{"formula": "Ca2NiN2", "sg": "C2/m, No. 12", "xc": "DFT-PBEsol", "V/N [A^3/atom]": 14.7, "experimental value": "Ca2NiN2 (I4/mmm): volume 15.56 Å³/atom (297 K, diffraction)"}
{"formula": "La2AgSi3", "sg": "P-6m2, No. 187", "xc": "PET-OMat-S (machine-learned potential)", "V/N [A^3/atom]": 22.7}
{"formula": "InAl2NAs2", "sg": "P3m1, No. 156", "case": "+1.5% isotropic strain within the (0001) plane", "xc": "vdW-DF3-opt2", "V/N [A^3/atom]": 20.9}
{"formula": "Mn3W3Si2", "sg": "R32, No. 155", "xc": "AM05", "V/N [A^3/atom]": 12.6}